NaSn2SbS4 (No. 8)
functional: HSE
theoretical least direct gap: 0.66 eV

bismuth mercury beryllium fluoride BiHg2BeF7 (No. 1)
functional: HSE
theoretical least direct gap: 4.15 eV
theoretical band gap with spin-orbit coupling: 3.86 eV
density: 6.98 g/cm³
energy above competing phases: 16 meV/atom

AgAt (Fm-3m)
functional: HSE
theoretical least direct gap: 2.02 eV

calcium indate (No. 227)
functional: HSE
theoretical least direct gap: 3.58 eV
density: 5.57 g/cm³
energy above competing phases: -21 meV/atom
measured: CaIn2O4 (Pnma): band gap 3.2 eV (powder, approximate, RuO2-loaded photocatalyst)

barium palladium telluride Ba4PdTe3 (No. 229)
functional: r²SCAN+rVV10
theoretical least direct gap: 0.85 eV

RbMoO3(OH) (No. 1)
functional: HSE
theoretical least direct gap: 4.90 eV

cesium tin tribromide (No. 167)
functional: HSE
theoretical least direct gap: 0.96 eV

Cs2CaSiO4 (No. 11)
functional: r²SCAN
theoretical least direct gap: 4.75 eV

Ba4Ti3Si3O16 (No. 7)
functional: HSE
theoretical least direct gap: 5.56 eV

GeP2Br2 (P21)
functional: r²SCAN+rVV10
theoretical least direct gap: 0.97 eV

Na2CaO2 (P-3m1)
functional: HSE06+D3
theoretical least direct gap: 4.70 eV
density: 3.04 g/cm³
energy above competing phases: 60 meV/atom

Ba2MnZnSb2F2 (No. 115)
functional: HSE
theoretical least direct gap: 1.44 eV

lithium magnesium tin selenide Li2MgSnSe4 (No. 31)
functional: HSE
theoretical least direct gap: 2.64 eV
measured: band gap 2.62 eV (orthorhombic diamond-like, powder, 300 K, UV-vis-NIR diffuse reflectance)

indium aluminum sulfide InAlS2 (No. 122)
functional: HSE
theoretical least direct gap: 2.55 eV
density: 3.41 g/cm³
energy above competing phases: 118 meV/atom

Rb2CuTaS4 (Fddd)
functional: HSE
theoretical least direct gap: 3.32 eV

paraelectric antimony sulfide iodide (No. 62)
functional: HSE
theoretical least direct gap: 2.31 eV
measured: smallest direct gap 1.88 eV (paraelectric, along c, 298 K, E parallel to c, absorption edge)

CsAsSe2 (No. 14)
functional: HSE
theoretical least direct gap: 2.57 eV

potassium magnesium nitride KMgN (No. 129)
functional: HSE
theoretical least direct gap: 2.43 eV
density: 2.65 g/cm³
energy above competing phases: 254 meV/atom

Sn2Sb2Te5 (No. 164)
functional: optB86b-vdW
theoretical least direct gap: 0.13 eV

BWO (No. 42)
functional: HSE
theoretical least direct gap: 3.57 eV

bismuth tribromide (No. 63)
functional: HSE
theoretical least direct gap: 2.91 eV

metaboric acid (No. 31)
functional: HSE
theoretical least direct gap: 8.15 eV

delafossite CuInO2 (R-3m)
functional: HSE
theoretical least direct gap: 2.65 eV
density: 6.37 g/cm³
energy above competing phases: -9 meV/atom

Rb6Cd8O11 (C2/c)
functional: HSE
theoretical least direct gap: 1.73 eV